Calculated properties

PBEsol run on ordered Ga1.5Al0.5O3 (R3), Cd atom occupying a Ga lattice site (Cd_Ga) (site 2 of 3), site fraction 1/12 finished: lattice parameter a = 4.990 Å, c-axis length = 13.41 Å, average distance from the dopant site to its 6 nearest neighbors = 2.202 Å, lattice volume change on a per-atom basis = 2.203 %
PBE run on Ge3N4 (I-43d) finished: lattice parameter a = 6.874 Å, density = 5.602 g/cm^3, mean NN distance = 1.864 Å, average distance from Ge to its 4 nearest neighbors = 1.864 Å; vs measured: Ge3N4 (phase not stated): density 5.25 g/cm³ (300 K)
PBEsol run on LiFe6Ge4 (lithium iron germanide) (R-3m) finished: lattice parameter a = 4.961 Å, c-axis length = 19.15 Å, density = 7.720 g/cm^3, mean NN distance = 2.424 Å, minimum distance between any two atoms = 2.409 Å; vs measured: a = 5.052, c = 19.675 Å (powder X-ray diffraction); LiFe6Ge4 (monoclinic, C2/m): density 7.1 g/cm³ (directly measured, not X-ray density)
PBEsol run on BaAg5 intermetallic (P6/mmm) finished: lattice parameter a = 5.731 Å, c-axis length = 4.580 Å; vs measured: a = 5.72 Å (hP6)